Computed values

[DFT (LDA)] orthorhombic Nb₅P₆Ta [Amm2], -2% (100) biaxial strain: cell volume per atom = 15.0 A^3/atom
[BEEF-vdW] tetragonal Cu₉GeIn₂ [P4/mmm], +1% (110) biaxial strain: cell volume per atom = 14.4 A^3/atom
[DFT (r2SCAN)] SrPb3V2O8 [Amm2]: cell volume per atom = 13.4 A^3/atom
[DFT (r2SCAN)] tetragonal CaO₆SnTi₂ [P4mm]: cell volume per atom = 12.7 A^3/atom
[DFT (PBEsol)] guanajuatite (Bi₂Se₃), uniaxial [010] strain of -0.75%: cell volume per atom = 27.4 A^3/atom [experimental value: unstrained Bi2Se3 (Pnma): volume = 28.11 Å³/atom (diffraction)]
[PET-MAD-S 1.6 (machine-learned potential)] monoclinic MgO₂Zn [C2/m], +3% (001) biaxial strain: cell volume per atom = 9.9 A^3/atom
[DFT (r2SCAN)] VRe [R-3m]: cell volume per atom = 14.3 A^3/atom
[DFT (PBEsol)] rhombohedral CoGe₂RuSi₂ [R3̄m]: cell volume per atom = 14.5 A^3/atom
[DFT (r2SCAN)] Al4GaNP4 [Imm2], +2% uniaxial strain along [001]: cell volume per atom = 18.3 A^3/atom
[SevenNet-l3i5 (machine-learned potential)] tetragonal Hg₂Te₅Zn₃ [I4̄m2], -1.5% (001) biaxial strain: cell volume per atom = 31.9 A^3/atom
[WC] B2 NiTi [Pm-3m]: cell volume per atom = 13.1 A^3/atom [experimental value: NiTi (P21/m): volume = 13.73 Å³/atom (diffraction)]
[DFT (PBEsol)] tetragonal N₃Ti₂Y [I4/mmm]: cell volume per atom = 11.0 A^3/atom
[DFT (PBEsol)] MoAu4 [I4/mmm]: cell volume per atom = 16.5 A^3/atom
[MACE-MPA-0 (machine-learned potential)] wurtzite HgTe [P6₃mc]: cell volume per atom = 37.1 A^3/atom [experimental value: HgTe (F-43m): volume = 33.70 Å³/atom (diffraction)]
[hybrid DFT (HSE06)] trigonal HfLaO₆Sb [P312], +0.5% (112̄0) biaxial strain: cell volume per atom = 14.4 A^3/atom
[hybrid DFT (HSE06)] cubic Li₃N [Pm3̄m]: cell volume per atom = 14.3 A^3/atom [experimental value: Li3N (P6/mmm): volume = 11.36 Å³/atom (diffraction)]
[DFT (PBEsol)] rhombohedral Ag₂Cl₆LiSb [R3]: cell volume per atom = 23.1 A^3/atom
[hybrid DFT (HSE06)] GaBPAs [R3m]: cell volume per atom = 16.9 A^3/atom
[PET-OMat-S (machine-learned potential)] monoclinic As₄GeSnZn₂ [C2]: cell volume per atom = 24.9 A^3/atom
[DFT (PBEsol)] orthorhombic AsSi [Pnnm], 8 GPa: cell volume per atom = 18.1 A^3/atom
[SevenNet-l3i5 (machine-learned potential)] tetragonal Ga₂GePtSr [I4mm], 10 GPa: cell volume per atom = 18.8 A^3/atom
[PET-OMat-S (machine-learned potential)] orthorhombic Hg₂MgS₅Zn₂ [C222₁]: cell volume per atom = 23.3 A^3/atom
[DFT (PBEsol)] orthorhombic CGe₄La₄NSc₄ [Cmmm]: cell volume per atom = 21.9 A^3/atom
[DFT (r2SCAN)] orthorhombic InN₄ScY₂ [Pmmm]: cell volume per atom = 13.5 A^3/atom